With HSE, we obtain for a 2D sheet of CrSiTe₃ in No. 148 (thickness 1 layer) a maximum local spin moment of 3.419 Bohr magnetons.

Calculations on a neutral v_Rb center (site 3 of 3) in Zr₃Rb₂OF₁₂ in No. 166 (36-atom host supercell) with GGA-PBEsol yield a maximum local spin moment of 0.363 Bohr magnetons.

With SCAN, we obtain for CrCuS₂ (112̄0) in No. 160 (6.9 Å thick film) a maximum local spin moment of 2.955 Bohr magnetons.

Calculations on tolbachite (CuCl₂) in No. 12 with LDA (VWN) yield a maximum local spin moment of 0.041 Bohr magnetons. In the lab, CuCl2 (C2/m) shows an ordered moment of 0.5 μB (monoclinic layered, for Cu, 2 K, neutron powder diffraction).

With GGA-PBEsol, we obtain for N substituting for O in alpha-quartz SiO2 in P3221 (16.7% N) (remark: doubtful) a maximum local spin moment of 0.539 Bohr magnetons.

Calculations on a Bi_Se center (site 3 of 5) in a sheet of Sn₃SSe₅ (1 of 15 replaced) with GGA-PBEsol yield a maximum local spin moment of 0.162 Bohr magnetons.

Calculations on Nb substituting for Sn in SnGeSiN4 in Cc (1 in 4) with GGA-PBEsol (remark: doubtful) yield a maximum local spin moment of 0.436 Bohr magnetons.

With GGA-PBE, we obtain for a 2D sheet of AgP₂VSe₆ in No. 5 (thickness 1 layer) a maximum local spin moment of 2.114 Bohr magnetons.

Calculations on a 2D sheet of CoCl₂ in No. 164 (thickness 1 layer) with revPBE yield a maximum local spin moment of 2.466 Bohr magnetons.

Calculations on a neutral v_Ga center in GaIn₃Se₃S in No. 156 (32-atom host supercell) with PBE+D3(BJ) yield a maximum local spin moment of 0.076 Bohr magnetons.

With GGA-PBE, we obtain for a neutral N vacancy (next to 1 Al and 3 B) in AlBN2 in P3m1 (under -1% of biaxial strain in the (0001) plane, 36-atom cell) a maximum local spin moment of 0.198 Bohr magnetons.

Calculations on FeCrO₃ in No. 148 with PW91 yield a maximum local spin moment of 3.825 Bohr magnetons.

Calculations on Mn₃CdLi₂O₈ in No. 166 with LDA+U yield a maximum local spin moment of 2.966 Bohr magnetons.

Calculations on a neutral As interstitial in InGaAsSb in Pmm2 (32-atom cell) with HSE yield a maximum local spin moment of 0.085 Bohr magnetons.

With r²SCAN, we obtain for a 2D sheet of rhombohedral CrCl₃ in No. 148 (2-layer stack) a maximum local spin moment of 2.958 Bohr magnetons.

With r²SCAN, we obtain for TaVO₄ in No. 119 a maximum local spin moment of 1.861 Bohr magnetons.

With GGA-PBE, we obtain for MnCd₂S₃ (010) in No. 44 (6.0 Å thick film) a maximum local spin moment of 4.619 Bohr magnetons.

Calculations on a P_O center (next to 1 Cd and 3 Zn) in ZnCdO₂ in No. 160 (with 7.14% phosphorus) with GGA-PBE yield a maximum local spin moment of 0.243 Bohr magnetons.

Calculations on O substituting for N (site 2 of 3) in B6N5P in R3 (1 in 20) with r²SCAN (remark: doubtful) yield a maximum local spin moment of 0.422 Bohr magnetons.

With r²SCAN, we obtain for a Bi_Ge center (site 1 of 3) in Si₃Ge₃N₈ in No. 6 (1 of 6 replaced) a maximum local spin moment of 0.205 Bohr magnetons.

With r²SCAN, we obtain for F substituting for O (site 16 of 16) in Ba3SrMo4O16 in P1 (1 in 32) (remark: doubtful) a maximum local spin moment of 0.405 Bohr magnetons.

Calculations on TiIn3O6 in R3 with RPBE yield a maximum local spin moment of 0.384 Bohr magnetons.

Calculations on PdPtFe₂ (110) in No. 47 (4.3 Å thick film) with GGA-PBEsol (remark: doubtful: differences from other cells or methods may come from unequal k-meshes, smearings or other settings) yield a maximum local spin moment of 3.008 Bohr magnetons.

Calculations on a Cr_Ni center in NiO in No. 166 (1 of 14 replaced) with PBE+U yield a maximum local spin moment of 3.252 Bohr magnetons.

With HSE03, we obtain for V2S2SeTe in P3m1 a maximum local spin moment of 1.178 Bohr magnetons.

With GGA-PBEsol, we obtain for FeMgF₄ (100) in No. 65 (13.4 Å thick film) a maximum local spin moment of 3.686 Bohr magnetons.

Calculations on a neutral v_Cl center (site 1 of 3) in Cs₆Cl₅Br in No. 65 (24-atom host supercell) with GGA-PBEsol yield a maximum local spin moment of 0.006 Bohr magnetons.

Calculations on MnNa₅O₄ in No. 31 with PW91 yield a maximum local spin moment of 3.333 Bohr magnetons.

With vdW-DF-cx, we obtain for gamma-Ni₂SiO₄ a maximum local spin moment of 1.551 Bohr magnetons. In the lab, Ni2SiO4 (Pnma) shows an ordered moment of 2.03 μB (for Ni, 2 K, neutron powder diffraction).

With r²SCAN+D3(BJ), we obtain for a 2D sheet of MoVO₅ in No. 85 (2-layer stack) a maximum local spin moment of 0.653 Bohr magnetons.

With rVV10, we obtain for a sheet of MnCl3 in P3212 (1 layer) (remark: not the ground state) a maximum local spin moment of 3.422 Bohr magnetons.

With GGA-PBEsol, we obtain for Ni₃Cu in No. 221 a maximum local spin moment of 0.514 Bohr magnetons.